{"compound": "orthorhombic Ni₄SiB", "space_group": "Pnma, orthorhombic", "method": "r²SCAN, Reuss's bound at 300 K", "Reuss bulk modulus KR at 300 K (r2SCAN) [GPa]": 217.8}
{"compound": "trigonal Zn₆Mn₅Ge₃N₁₄", "space_group": "P3, trigonal", "method": "r²SCAN, Reuss's bound at 300 K", "Reuss bulk modulus KR at 300 K (r2SCAN) [GPa]": 160.0}
{"compound": "orthorhombic boron nitride", "space_group": "Amm2, orthorhombic", "method": "r²SCAN, Reuss's bound at 300 K", "Reuss bulk modulus KR at 300 K (r2SCAN) [GPa]": 240.9, "lab value": "BN (4-coordinate): bulk modulus = 369 GPa"}
{"compound": "trigonal aluminum(III) oxide", "space_group": "P3̄m1, trigonal", "method": "r²SCAN, Reuss's bound at 300 K", "Reuss bulk modulus KR at 300 K (r2SCAN) [GPa]": 176.8, "lab value": "Al2O3 (corundum, R-3c): bulk modulus = 254 GPa (adiabatic)"}
{"compound": "hexagonal moly disulfide", "space_group": "P6₃/mmc, hexagonal", "method": "r²SCAN+rVV10, Reuss's bound at 300 K", "Reuss bulk modulus KR at 300 K (r2SCAN) [GPa]": 37.1, "lab value": "bulk modulus = 53.4 GPa (powder, energy-dispersive synchrotron XRD in a diamond anvil cell)"}
{"compound": "La3Ga5O12", "space_group": "Ia-3d", "method": "r²SCAN, Reuss's bound at 300 K", "Reuss bulk modulus KR at 300 K (r2SCAN) [GPa]": 154.7}
{"compound": "cubic Ba₄Ta₆O₁₉", "space_group": "I23, cubic", "method": "r²SCAN, Reuss's bound at 300 K", "Reuss bulk modulus KR at 300 K (r2SCAN) [GPa]": 90.6}
{"compound": "tetragonal Nb₄NiGe", "space_group": "I422, tetragonal", "method": "r²SCAN, Reuss's bound at 300 K", "Reuss bulk modulus KR at 300 K (r2SCAN) [GPa]": 192.3}
{"compound": "tetragonal Be₆SiO₈", "space_group": "P4̄2m, tetragonal", "method": "r²SCAN, Reuss's bound at 300 K", "Reuss bulk modulus KR at 300 K (r2SCAN) [GPa]": 185.8}
{"compound": "tetragonal FeAl₂N₃", "space_group": "I4̄m2, tetragonal", "method": "r²SCAN, Reuss's bound at 300 K", "Reuss bulk modulus KR at 300 K (r2SCAN) [GPa]": 193.0}
{"compound": "tetragonal FeCoB₂", "space_group": "I4̄m2, tetragonal", "method": "r²SCAN, Reuss's bound at 300 K", "Reuss bulk modulus KR at 300 K (r2SCAN) [GPa]": 263.9}
{"compound": "cubic gadolinium digermanate", "method": "r²SCAN, Reuss's bound at 300 K", "Reuss bulk modulus KR at 300 K (r2SCAN) [GPa]": 202.2}
{"compound": "rhombohedral CrZrV₂O₆", "space_group": "R3, rhombohedral", "method": "r²SCAN, Reuss's bound at 300 K", "Reuss bulk modulus KR at 300 K (r2SCAN) [GPa]": 196.1}
{"compound": "cubic LaPt₃Se₄", "space_group": "Pm3̄n, cubic", "method": "r²SCAN, Reuss's bound at 300 K", "Reuss bulk modulus KR at 300 K (r2SCAN) [GPa]": 105.1}
{"compound": "Sc2GeO5", "space_group": "C2/c", "method": "r²SCAN, Reuss's bound at 300 K", "Reuss bulk modulus KR at 300 K (r2SCAN) [GPa]": 148.6}
{"compound": "monoclinic Lu₂MoO₆", "space_group": "P2/c, monoclinic", "method": "r²SCAN, Reuss's bound at 300 K", "Reuss bulk modulus KR at 300 K (r2SCAN) [GPa]": 165.6}
{"compound": "rhombohedral Eu₂Ag₆Zn₃In₈", "space_group": "R3̄m, rhombohedral", "method": "r²SCAN, Reuss's bound at 300 K", "Reuss bulk modulus KR at 300 K (r2SCAN) [GPa]": 59.5}
{"compound": "cubic Tm₃Au₃Sb₄", "space_group": "I4̄3d, cubic", "method": "r²SCAN, Reuss's bound at 300 K", "Reuss bulk modulus KR at 300 K (r2SCAN) [GPa]": 85.9}
{"compound": "pyrite-type manganese diselenide", "space_group": "Pa3̄, cubic", "method": "r²SCAN, Reuss's bound at 300 K", "Reuss bulk modulus KR at 300 K (r2SCAN) [GPa]": 54.2, "lab value": "bulk modulus = 56.1 GPa (powder, synchrotron X-ray diffraction in a diamond-anvil cell)"}
{"compound": "cubic Na₃Li₃Fe₂F₁₂", "space_group": "Ia3̄d, cubic", "method": "r²SCAN, Reuss's bound at 300 K", "Reuss bulk modulus KR at 300 K (r2SCAN) [GPa]": 40.5}
{"compound": "Sc2WO6", "space_group": "P42/mnm", "method": "r²SCAN, Reuss's bound at 300 K", "Reuss bulk modulus KR at 300 K (r2SCAN) [GPa]": 192.9}
{"compound": "monoclinic Li₄ZnP₂", "space_group": "Cc, monoclinic", "method": "r²SCAN+rVV10, Reuss's bound at 300 K", "Reuss bulk modulus KR at 300 K (r2SCAN) [GPa]": 47.8}
{"compound": "Y5Si2B8", "space_group": "P4/mbm", "method": "r²SCAN, Reuss's bound at 300 K", "Reuss bulk modulus KR at 300 K (r2SCAN) [GPa]": 120.7}
{"compound": "orthorhombic beryllium orthosilicate", "space_group": "Pmn2₁, orthorhombic", "method": "r²SCAN, Reuss's bound at 300 K", "Reuss bulk modulus KR at 300 K (r2SCAN) [GPa]": 132.2, "lab value": "Be2SiO4 (phenakite, R-3): bulk modulus = 201 GPa (high-pressure diffraction)"}